Experimentally, unstrained Mg2Si (Fm-3m) has a hole mobility of 65 cm²/(V s) (300 K, Hall mobility). Experimentally, unstrained Mg2Si (antifluorite, Fm-3m) has an electron mobility of 400 cm²/(V s). Within PBEsol on HSE06 bands+SOC, Mg2Si in Fm-3m (+1.6% uniaxial strain along [111]) is found to have a mean mobility of electrons over crystal directions at 300 K of 455.8 cm²/(V s), an electron mobility parallel to the applied stress at 300 K of 618.8 cm²/(V s), an average electron mobility perpendicular to the stress at 300 K of 374.2 cm²/(V s), a hole mobility μ<sub>h</sub> at 300 K (averaged over directions) of 180.2 cm²/(V s), a 300 K mobility of holes in the loading direction of 69.83 cm²/(V s) and a 300 K mobility of holes averaged over directions perpendicular to the stress of 235.5 cm²/(V s).

In the lab, K (Im-3m) shows a volume of 72.23 Å³/atom (78 K, diffraction). Within PET-OMAD-S (machine-learned potential), cubic K in #229 is found to have a volume of 70.6 Å^3/atom.

Within MACE-MPA-0 (machine-learned potential), orthorhombic MoAg in #51 is found to have a volume of 16.6 Å^3/atom.

Within DFT (PBEsol), trigonal MgZn<sub>2</sub>Te<sub>3</sub> in #156 (at the lattice parameters of MgCd<sub>2</sub>Te<sub>3</sub>) is found to have a nearest-neighbor distance averaged over all atoms of 2.757 Å and a mean distance between the zinc site and the 4 closest atoms of 2.772 Å.

In experiments on RuS2 (Pa-3), the density is 6.14 g/cm³ (C2 type) and a = 5.59 Å (laurite, natural crystal, X-ray diffraction). pyrite-type RuS<sub>2</sub> was studied in DFT (PBEsol), where its ρ<sub>calc</sub> equals 6.315 g/cm³, its nearest-neighbor distance averaged over all atoms equals 2.242 Å, its length of lattice vector a equals 5.580 Å and its mean distance between the ruthenium site and the 6 closest atoms equals 2.335 Å.

tetragonal K<sub>2</sub>HCl in #123 was studied in DFT (PBEsol), where its bulk modulus equals 18 GPa.

orthorhombic Al<sub>3</sub>P<sub>2</sub>N in #44 was studied in DFT-LDA (remark: doubtful: the gap is so narrow that the bands may be inverted), where its average electron effective mass equals 0.33 m₀.

orthorhombic SnSiO<sub>4</sub> in #65 was studied in DFT (r2SCAN), where its calculated bandgap equals 2.98 eV.

Within RPBE, trigonal HfZrCN in #156 is found to have an E<sub>form</sub> of -1.24 eV/atom.

c-BN ((110) plane strained biaxially by -2%) was studied in GLLB-SC, where its average electron effective mass equals 0.39 m₀.

tetragonal LuScInN<sub>3</sub> in #107 was studied in DFT-LDA, where its calculated bandgap equals 0.34 eV.

rhombohedral AlRh in #166 was studied in PET-OMAD-S (machine-learned potential), where its bulk modulus equals 190 GPa.